IrO2 [P42/mnm] by HSE => density of states within about 0.2 eV of the Fermi energy 0.374 states/eV per atom
RbLiRhF6 [P312, trigonal] by AM05 => net magnetization 0.1 μ_B/atom
Cr2Ga2SeS5 [Cm, monoclinic], ferromagnetic (001) sheets with alternating magnetization by LDA => volume per atom 19 Å^3/atom
zirconium triselenide [P2_1/m, monoclinic], -0.8% [001] uniaxial strain by GFN1-xTB (tight binding) (remark: doubtful: it relaxed to a cell whose proportions differ from the given one's by over 8%) => E_strained − E_unstrained 0.203 meV atom⁻¹, stress along the uniaxial loading direction (positive for tension) -0.385 GPa
AgNi3Cu2 [P-3m1, trigonal], lattice fixed to that of CoNi3Cu2 by r²SCAN => bulk modulus B 265 GPa
C4H6N4O3Se2 [P-1], on the lattice of C4H6N4O3S2 by r²SCAN+D3(BJ) => computed E_gap 3.3 eV
C6H14Fe2N4O4Te2 [P-1, triclinic] by r²SCAN+D3(BJ) => reciprocal of the direction-averaged inverse hole effective mass 1.732 m_e
MgCdCo2O4 [Cmmm, orthorhombic] by PBEsol+SOC => density of states within about 0.2 eV of the Fermi energy 1.039 states/eV per atom, largest single-site spin moment (m_max) 2.539 μ_B, maximum on-site orbital magnetic moment (absolute value) 0.164 μ_B
Hf2CSe [P63/mmc] by rev-vdW-DF2 => density of states within about 0.2 eV of the Fermi energy 0.176 states/eV per atom
fergusonite LuNbO4 [C2/c], -1% uniaxial strain along [010] by HSE12s+SOC => volume per atom 12 Å^3/atom
rock salt zinc oxide [Fm-3m, cubic] by HSEsol => effective mass of electrons 0.22 m_e; vs experimental value: ZnO (P63mc): electron mass 0.3 m_e
ZnCo2Cr2O8 [P2_1, monoclinic] by PBE+U => formation energy -1.6 eV atom⁻¹
wurtzite cadmium sulfide, -1% equibiaxial strain in (10-10) by GGA-PBEsol => reciprocal of the direction-averaged inverse hole effective mass 0.329 m_e, E_strained − E_unstrained 1.436 meV atom⁻¹, average in-plane stress (σ_xx + σ_yy)/2 (tensile > 0) -0.796 GPa; vs experimental value: unstrained CdS (P63mc): hole mass 0.8 m_e (300 K)
CuZrN2 [P3m1] by vdW-DF3-opt1 => density of states within about 0.2 eV of the Fermi energy 0.938 states/eV per atom, average electron speed at the Fermi level 2.459 10⁵ m/s
WSi4C5 [P3m1, trigonal] by RPA@r²SCAN => formation energy -0.1 eV atom⁻¹
Hf2SnS4Se2 [P3m1, trigonal], at 0.5 GPa by r²SCAN+D3(BJ) => effective mass of electrons 0.48 m_e
MgAg2TeSe4 [Imma], +0.5% biaxial strain in the (010) plane by SevenNet-0 (machine-learned potential) => volume per atom 23 Å^3/atom
CsZn2I5 [C2, monoclinic] by HSE12+SOC => lowest ω_opt(Γ) (< 0 if imaginary) 15.78 1/cm
Ca2GeAs2 [Cmc21], on the lattice of Ca2GeP2 by HSE => computed E_gap 0.6 eV
Ti4Ir2Si3Ge [Amm2, orthorhombic] by HSE => density of states within about 0.2 eV of the Fermi energy 0.319 states/eV per atom
BaFeSb2O6 [R3, rhombohedral] by vdW-DF-C09 (remark: doubtful: it relaxed to a cell whose proportions differ from the given one's by over 8%) => net magnetization 0.4 μ_B/atom
TiAlO3 [Pnma, orthorhombic], +1.5% [010] uniaxial strain by SevenNet-0 (machine-learned potential) => E_strained − E_unstrained 0.854 meV atom⁻¹, stress along the uniaxial loading direction (positive for tension) 1.951 GPa
CrPd5Te [P4/mmm, tetragonal] by TM (remark: doubtful: it includes the strain energy of another functional's geometry) => formation energy -0.1 eV atom⁻¹
Co2Rh4Ni5 [P-1, triclinic] by r²SCAN (remark: doubtful: it includes the strain energy of another functional's geometry) => formation energy 0.0 eV atom⁻¹
RbTlZn2Bi2 [P-3m1, trigonal] by GGA-PBEsol => volume per atom 32 Å^3/atom
ordered Cd0.625Hg0.375S [P3m1, trigonal], P3m1-type order, 12% pairs of dissimilar atoms by r²SCAN => D_calc 5.728 g/cm³, average nearest-neighbor distance ⟨d_NN⟩ 2.555 Å, a-axis length 4.181 Å, c-axis length 27.20 Å
W3S2 [I4/mmm, tetragonal] by r²SCAN+rVV10 => volume per atom 17 Å^3/atom
Ru6Pt6CuNi3 [Fmm2, orthorhombic], lattice fixed to that of Ru6Co6CuNi3 by r²SCAN => density of states within about 0.4 eV of the Fermi energy 1.069 states/eV per atom
Cs2La2TeSe3 [P3m1, trigonal], under biaxial strain of +3% in the (11-20) plane, other dimensions fixed by SevenNet-0+D3(BJ) (machine-learned potential) => E_strained − E_unstrained 12.50 meV atom⁻¹, average in-plane stress (σ_xx + σ_yy)/2 (tensile > 0) 1.742 GPa
Mo2IrCo5 [Amm2, orthorhombic] by LDA => net magnetization 0.0 μ_B/atom
LaCuO2 [P6_3/mmc, hexagonal] by GGA-PBEsol => computed E_gap 2.4 eV
TaIr2Al5 [I4/mmm], on the lattice of TaCo2Al5 by HSE => elastic stiffness coefficient c33 380.3 GPa, elastic stiffness coefficient c44 157.2 GPa, ν_VRH 0.255, v_L (polycrystal) 6.548 km s⁻¹, aggregate shear-wave velocity V_S 3.753 km s⁻¹, Debye temperature Θ_D from the average sound velocity 522.3 K